Calculated properties

GeSi₅ in P3m1, #156 (+2.25% isotropic strain within the (0001) plane) was studied in DFT-LDA (remark: without LO-TO splitting), where its highest Γ-point phonon frequency equals 491 cm⁻¹.
ordered AlAs₀.₅Sb₀.₅ in R3m, #160 was studied in PET-MAD-S 1.6 (machine-learned potential) (remark: without LO-TO splitting), where its highest Γ-point phonon frequency equals 353 cm⁻¹.
zinc-blende HgSe in F-43m (-2.4% biaxial strain in the (111) plane) was studied in MACE-MPA-0 (machine-learned potential) (remark: without LO-TO splitting), where its highest Γ-point phonon frequency equals 112 cm⁻¹. Experiment gives unstrained HgSe (F-43m) a highest zone-centre phonon of 132 cm⁻¹ (far-infrared reflectivity).
Within DFT (PBE), ordered Ba₀.₅Sr₀.₅Cl₂ in P4/mmm, #123 (remark: without LO-TO splitting) is found to have a highest Γ-point phonon frequency of 196 cm⁻¹.
Within DFT-LDA, Mg4Bi2Se in P4/mmm (remark: without LO-TO splitting) is found to have a highest Γ-point phonon frequency of 266 cm⁻¹.
Si₉C in Cm, #8 was studied in PET-OMAD-S (machine-learned potential) (remark: without LO-TO splitting), where its highest Γ-point phonon frequency equals 715 cm⁻¹.
Within r2SCAN meta-GGA, the Ag-In compound Ag₃In in P-3m1, #164 (+2.4% (0001) biaxial strain, out-of-plane dimension fixed) (remark: without LO-TO splitting) is found to have a highest Γ-point phonon frequency of 147 cm⁻¹.
the tantalum nitride TaN in P6₃/mmc, #194 was studied in PET-MAD-S 1.6 (machine-learned potential) (remark: without LO-TO splitting), where its highest Γ-point phonon frequency equals 673 cm⁻¹.
Within DFT (PBEsol), the sodium magnesium arsenide NaMgAs in P4/nmm, #129 (at 0.5 GPa) (remark: without LO-TO splitting) is found to have a highest Γ-point phonon frequency of 314 cm⁻¹.
wurtzite InAs in P63mc was studied in r²SCAN+D3(BJ)-ATM (remark: without LO-TO splitting), where its highest Γ-point phonon frequency equals 215 cm⁻¹. In experiments on InAs (P63mc), the highest zone-centre phonon is 217.2 cm⁻¹ (nanostructure, 78 K, Raman scattering).
ordered Hf₀.₅Zr₀.₅Se₂ in P-3m1, #164 ([1-100]–[11-20] shear strain: +3.6%) was studied in PBE+D3(BJ) (remark: without LO-TO splitting), where its highest Γ-point phonon frequency equals 259 cm⁻¹.
Within PET-OMat-S (machine-learned potential), the iridium palladium nickel silicide IrPdNi₂Si₄ in Pm, #6 (remark: without LO-TO splitting) is found to have a highest Γ-point phonon frequency of 444 cm⁻¹.
Within SevenNet-0+D3(BJ) (machine-learned potential), Ga3InN4 in P3m1 (remark: without LO-TO splitting) is found to have a highest Γ-point phonon frequency of 669 cm⁻¹.
HfSnSSe3 in P3m1 was studied in PET-OMAD-S+D3(BJ) (machine-learned potential) (remark: without LO-TO splitting), where its highest Γ-point phonon frequency equals 291 cm⁻¹.
Within DFT (PBE), AlB2-type TaB2 in P6/mmm (+0.75% biaxial strain in the (0001) plane) (remark: without LO-TO splitting) is found to have a highest Γ-point phonon frequency of 767 cm⁻¹.
the Fe-Co-Ni compound Fe₆CoNi in P4/mmm, #123 was studied in EAM (force field) (remark: without LO-TO splitting), where its highest Γ-point phonon frequency equals 315 cm⁻¹.
Within SevenNet-l3i5 (machine-learned potential), ZrGeSiO₆ in P2, #3 (remark: without LO-TO splitting) is found to have a highest Γ-point phonon frequency of 1054 cm⁻¹.
the magnesium aluminum oxide MgAl₂O₄ in Imma, #74 (-1.2% isotropic strain within the (010) plane) was studied in DFT (PBE) (remark: without LO-TO splitting), where its highest Γ-point phonon frequency equals 749 cm⁻¹. In experiments on unstrained MgAl2O4 (cubic spinel, Fd-3m), the highest zone-centre phonon is 768 cm⁻¹ (single crystal, confocal Raman).
Within MEAM (force field), MgAl3 in Cmmm (+1.5% biaxial strain in the (001) plane) (remark: without LO-TO splitting) is found to have a highest Γ-point phonon frequency of 320 cm⁻¹.
Within SevenNet-l3i5 (machine-learned potential), BaCdN₂C₂S₂Cl₂ in Pm, #6 (remark: without LO-TO splitting) is found to have a highest Γ-point phonon frequency of 2165 cm⁻¹.
the hafnium niobium nitride HfNbN₂ in P-6m2, #187 was studied in DFT (PBEsol) (remark: without LO-TO splitting), where its highest Γ-point phonon frequency equals 652 cm⁻¹.
Within DFT (PBEsol), ordered InP₀.₅As₀.₅ in P-4m2, #115 (at 2 GPa) (remark: without LO-TO splitting) is found to have a highest Γ-point phonon frequency of 312 cm⁻¹.
ordered Ta₀.₅Nb₀.₅P in Imm2, #44 (+1% isotropic strain within the (010) plane) was studied in DFT-LDA (remark: without LO-TO splitting), where its highest Γ-point phonon frequency equals 399 cm⁻¹.
Li2In2Sn2Sb3As in Fmm2 was studied in SevenNet-l3i5 (machine-learned potential) (remark: without LO-TO splitting), where its highest Γ-point phonon frequency equals 241 cm⁻¹.
Within DFT-LDA, rock salt AlP in Fm-3m, #225 (remark: without LO-TO splitting) is found to have a highest Γ-point phonon frequency of 248 cm⁻¹. Experiment gives AlP (zincblende, F-43m) a zone-centre TO phonon of 439.4 cm⁻¹ (single crystal).
Within EAM (force field), TiW in Cmmm (+3% uniaxial strain along [010], other dimensions held) (remark: without LO-TO splitting) is found to have a highest Γ-point phonon frequency of 275 cm⁻¹.
the strontium hafnium lead oxide Sr₂HfPbO₆ in P4/m, #83 was studied in MACE-MPA-0 (machine-learned potential) (remark: without LO-TO splitting), where its highest Γ-point phonon frequency equals 677 cm⁻¹.
Within DFT (PBE), CV₂ in P-3m1, #164 (+2.25% isotropic strain within the (0001) plane) (remark: without LO-TO splitting) is found to have a highest Γ-point phonon frequency of 651 cm⁻¹.
Cd3Hg3Zn2Se8 in Cmm2 (+0.8% biaxial strain in the (001) plane) was studied in r2SCAN meta-GGA (remark: without LO-TO splitting), where its highest Γ-point phonon frequency equals 206 cm⁻¹.
Ca₂SbCl in P3m1, #156 was studied in DFT (PBEsol) (remark: without LO-TO splitting), where its highest Γ-point phonon frequency equals 238 cm⁻¹.
Within DFT-LDA, cubic Na₃PSe₄ in I-43m, #217 (remark: without LO-TO splitting) is found to have a highest Γ-point phonon frequency of 402 cm⁻¹.
Within DFT (PBE), the lead tin germanide PbSnGe₂ in R3m, #160 (remark: without LO-TO splitting) is found to have a highest Γ-point phonon frequency of 203 cm⁻¹.